Formula  Symmetry  Functional  Result
RbCuTe4  P212121  r2SCAN+rVV10  density ρ 5.55 g/cm³; decomposition energy ΔEd (compound minus competing phases) 4 meV per atom; E_coh 2.87 eV/atom
cesium silver scandium fluoride Cs2AgScF6  P4/mmm, #123  HSE06  theoretical Eg^dir 5.69 eV
MnTaO4  P-1  derived from a Pourbaix diagram (r2SCAN+U, with tabulated energies of ions and oxides)  maximum Pourbaix decomposition energy per Mn atom at pH 0 from 1.23 to 1.8 V 1.44 eV
GeSbI2  P3m1, #156  r2SCAN+rVV10  E_form -0.21 eV/atom